Within PET-OMat-S (machine-learned potential), Co8PN [P-42m] is found to have a V/N of 11.7 Å³ per atom.
Within GGA-PBEsol, Li₄Hg₂SiGeO₈ [#6] is found to have a me* of 0.34 m_e.
Within GGA-PBE, Co [#225] is found to have a V/N of 10.9 Å³ per atom. In the lab, it shows a volume of 11.13 Å³/atom (diffraction).
Hf₂W₂N₅ [#12] (+4.5% (001) biaxial strain) was studied in SCAN, where its average DOS within approximately ±0.2 eV of the Fermi level equals 0.236 states/eV per atom.
Within GW (G₀W₀@LDA), CsCl-type RbCl (-1% (110) biaxial strain) is found to have a computed band gap of 7.77 eV. When unstrained RbCl (NaCl type, Fm-3m) is measured, the band gap is 8.2 eV.
Within PET-OMat-S (machine-learned potential), Ti₂RuCu [#11] is found to have a lowest optical-branch frequency at the BZ center (negative for an imaginary mode) of 93.35 cm-1.
Within GGA-PBE, GeSi₅N₈ [#6] (+3% (010) biaxial strain) is found to have a computed minimum direct band gap of 3.525 eV.
Ge₃Si₅ [#25] was studied in GW (G₀W₀@PBE), where its computed band gap equals 0.86 eV.
Within r2SCAN+rVV10, VOCl [#59] is found to have a V/N of 16.3 Å³ per atom. In the lab, it shows a volume of 16.44 Å³/atom (diffraction).
Within r2SCAN meta-GGA, PbHgAsBr [#160] (using the CdHgAsBr cell parameters) is found to have an average DOS within approximately ±0.2 eV of the Fermi level of 0.200 states/eV per atom and a mean Fermi speed of 2.743 10⁵ m/s.
SnGe5Se2Te4 [Cm] (-1% uniaxial strain along [001]) was studied in HSE06@PBE (remark: doubtful: the step to a band edge, which was taken from another method's bands, may not hold here), where its computed minimum direct band gap equals 0.953 eV.
Sn₂GeC [#115] (at a pressure of 6 GPa) was studied in r2SCAN meta-GGA, where its average DOS within approximately ±0.2 eV of the Fermi level equals 0.113 states/eV per atom.